Computed values

Experimentally, In2S3 (β, I41/amd) has a smallest direct gap of 2.03 eV (300 K, optical). Calculations on In2S3 (Pbcn) with hybrid DFT (HSE06) yield a calculated least direct gap of 1.51 eV.
When Ba2 O5 W1 (Pnma) is measured, the band gap is 3.9 eV (powder, UV-vis diffuse reflectance). Calculations on orthorhombic Ba2 O5 W1 (Pnma) with hybrid DFT (HSE06) yield a calculated least direct gap of 4.33 eV.
Calculations on orthorhombic O7 Pb3 Ti2 (Cmc2₁) with hybrid DFT (HSE06) yield a calculated least direct gap of 3.49 eV.
Calculations on BaPt4P6 (C2/c) with hybrid DFT (HSE06) yield a calculated least direct gap of 1.14 eV and a calculated band gap with spin-orbit coupling of 1.04 eV.
Calculations on cubic Pb1 Se4 Sr3 (I4̄3m) with hybrid DFT (HSE06) yield a calculated least direct gap of 3.40 eV and a calculated band gap with spin-orbit coupling of 2.63 eV.
Calculations on BaGeSiO5 (P212121) with hybrid DFT (HSE06) yield a calculated least direct gap of 5.64 eV, a density of 4.11 g/cm³ and an energy above competing phases of 22 meV/atom.
With hybrid DFT (HSE06), we obtain for TaMoTe3I (Pmna) a calculated least direct gap of 1.23 eV.
Experimentally, Sb2S3 (Pnma) has a smallest direct gap of 1.72 eV (single crystal, optical absorption) and a band gap of 1.78 eV (298 K, direct). With hybrid DFT (HSE06), we obtain for rhombohedral Sb₂S₃ (antimony sulfide) (R3̄m) a calculated least direct gap of 0.83 eV and a calculated band gap with spin-orbit coupling of 0.73 eV.